PET-OMat-S (machine-learned potential) predicts that RbCsAg3AuP2 [Cm] has a mean atomic volume of 33.9 Å^3/atom.
MACE-MPA-0 (machine-learned potential) predicts that Ba2CaZn3O3S3 [R3] (-3% biaxial strain in the (0001) plane) has a mean atomic volume of 19.8 Å^3/atom.
AFQMC gives AlSb [F-43m] a mean atomic volume of 28.9 Å^3/atom. As measured, it has a volume of 28.86 Å³/atom (diffraction).
PET-MAD-S 1.6 (machine-learned potential) predicts that Pt<sub>2</sub>Ni<sub>2</sub>CuRu<sub>3</sub> [No. 69] has a mean atomic volume of 13.0 Å^3/atom.
hybrid DFT (HSE06) predicts that SrCuF<sub>4</sub> [No. 140] has a mean atomic volume of 14.4 Å^3/atom. Measurements on it find a volume of 14.16 Å³/atom (diffraction).
BEEF-vdW predicts that Ti<sub>3</sub>N [No. 182] has a mean atomic volume of 13.9 Å^3/atom.
rVV10 predicts that GaBiS [No. 12] has a mean atomic volume of 27.9 Å^3/atom.
SCAN gives SrMg<sub>2</sub>Sb<sub>2</sub> [No. 139] a mean atomic volume of 29.2 Å^3/atom. Measurements on SrMg2Sb2 (P-3m1) find a volume of 29.96 Å³/atom (diffraction).
r2SCAN+D3(BJ) gives CdBr<sub>2</sub> [No. 166] a mean atomic volume of 29.0 Å^3/atom.
DFT (r2SCAN) predicts that zincblende SiGe (+1.2% equibiaxial strain in (111)) has a mean atomic volume of 21.7 Å^3/atom.
r2SCAN-L predicts that VB<sub>2</sub> [No. 166] has a mean atomic volume of 8.3 Å^3/atom. In experiments on VB2 (P6/mmm), the volume is 7.82 Å³/atom (diffraction).
MACE-MPA-0 (machine-learned potential) predicts that NiCu<sub>3</sub>In<sub>2</sub> [No. 164] (+2.4% equibiaxial strain in (10-10)) has a mean atomic volume of 15.1 Å^3/atom.